Computed values

1. As1 Cr1 S1 (Pmn2$_1$): r2SCAN+rVV10 formation energy -0.60 eV per atom
2. AgGaSiSe4 (I-4): r2SCAN+rVV10 formation energy -0.52 eV per atom
3. Ba2 Br1 P1 (R-3m): r2SCAN+rVV10 formation energy -1.85 eV per atom
4. α-ZrNCl (Pmmn): r2SCAN+D4 formation energy -2.14 eV per atom
5. SCl6 (R-3): r2SCAN+rVV10 formation energy -0.10 eV per atom
6. Ba2 Ga1 In3 (Cm): DFT-r2SCAN formation energy -0.61 eV per atom
7. Cs2RbCuS2 (P42/mnm): r2SCAN+rVV10 formation energy -1.00 eV per atom
8. Ca1 P2 Zn2 (P-3m1): DFT-r2SCAN formation energy -0.85 eV per atom
9. alpha-P$_3$N$_5$ (C2/c): DFT-r2SCAN formation energy -0.42 eV per atom; vs measured: P3N5 (phase not stated): formation enthalpy = -71.4 kcal/mol (298 K)
10. Ti2O3 (Pbcn): DFT-PBEsol formation energy -2.91 eV per atom; vs measured: Ti2O3 (R-3c): formation enthalpy = -1521 kJ/mol (298 K, Kubaschewski thermochemical tables)
11. cotunnite (PbCl$_2$): r2SCAN+rVV10 formation energy -1.46 eV per atom; vs measured: formation enthalpy = -359.4 kJ/mol (C23, 298.15 K)
12. beta-AgGaO$_2$: DFT-r2SCAN formation energy -1.33 eV per atom